DFT (PBE) gives the Na_Mg defect (next to 12 Mg) in Mg7V (Fm-3m) (Na doping level: 3.57%) (remark: not the ground state) an electronic density of states near the Fermi level (within about 0.4 eV) of 0.640 states/eV per atom, a DOS spin polarization near EF of 4.54 %, a total magnetization of the cell of 11.03 Bohr magnetons and a largest local magnetic moment (spin contribution) of 2.563 Bohr magnetons.

SevenNet-l3i5 (machine-learned potential) gives wurtzite InAs a volume of 29.5 Å3/atom. When InAs (F-43m) is measured, the volume is 27.79 Å³/atom (diffraction).

PBE+D3(BJ) gives the Pb_Bi defect in ordered BiSbSe0.5Te2.5 (P-1) (1-in-6 replacement) a unit-cell edge length a of 4.291 Å, a cell parameter along the b axis of 7.393 Å, a lattice parameter c of 10.26 Å, an average bond length at the dopant site (6 nearest neighbors) of 3.139 Å and a relative change in volume per atom of -0.689 %.

DFT (PBEsol) gives a (110)-oriented film of PbSe (thickness ≈ 9 Å, Ge substituted for the outermost Pb) a mean nearest-neighbour distance of 2.733 Å, an out-of-plane distance between the outermost atoms of 6.167 Å and a nearest-neighbour separation between a substitutional atom and the host film of 2.639 Å.

hybrid DFT (HSE06) gives a (110)-oriented film of Mg2Si (approximately 11 Å thick) an ionization potential (IP) of 4.22 eV.

DFT (PBEsol) gives A15 Zr3Sn an electronic density of states near the Fermi level (within about 0.4 eV) of 1.279 states/eV per atom.

DFT (PBEsol) predicts that Ni2TlS2 (I4/mmm) has an electronic density of states near the Fermi level (within about 0.4 eV) of 0.915 states/eV per atom.

DFT (r2SCAN) predicts that the (100) surface plane of Ti2V2CN (C2/m) (t_film = 3.4 Å) (remark: doubtful: the cells may be in different spin or electronic states, so their differences needn't come from the stated change) has an electronic density of states near the Fermi level (within about 0.2 eV) of 1.031 states/eV per atom.